Simulation summary

Within the Bethe-Salpeter equation for an X-ray absorption spectrum (on r2SCAN's bands), Sr2Zn(OH)6 (strontium hexahydroxozincate) in P21/c (remark: at one of O's 3 sites) is found to have a BSE absorption cross-section at the first O K-edge peak of 2.37 Mb.
Within r2SCAN+rVV10, Na2PtC2 in P-3m1 is found to have a volume of 18 A^3/atom.
Within r2SCAN, the (01-11) face of TaMn3 in P3m1 is found to have a surface energy γ of 2.4 J m⁻².
Within r2SCAN, Sc2Si2O7 (scandium disilicate) in P21/c is found to have a r2SCAN-BTE phonon thermal conductivity at 300 K, maximised over all directions of 8.84 W/(m K).
Y5Si3 in P63/mcm was studied in r2SCAN, where its transport spin polarisation P_t (negative for minority spin) equals 0.00 %, its ω_p,min over all directions equals 1.62 eV, its plasma frequency maximized over polarization directions equals 1.70 eV, its resistivity × mean free path (ρλ) equals 43.8 10⁻¹⁶ Ω m², its ρ × λ (best axis) equals 35.7 10⁻¹⁶ Ω m² and its ρ_0λ along the worst transport axis equals 49.4 10⁻¹⁶ Ω m².
Within r2SCAN, B2 CoBe is found to have a volume of 9 A^3/atom. Experimentally, it has a volume of 8.85 Å³/atom (diffraction).
Sr2CaWO6 in P21/c was studied in evGW0, where its calculated E_g equals 5.6 eV. When it is measured, the band gap is 3.51 eV (double perovskite, powder, optical gap quoted from earlier work).
Within r2SCAN+rVV10, the (101) surface of CaNdAlO4 in I4mm is found to have a surface energy γ of 1.8 J m⁻².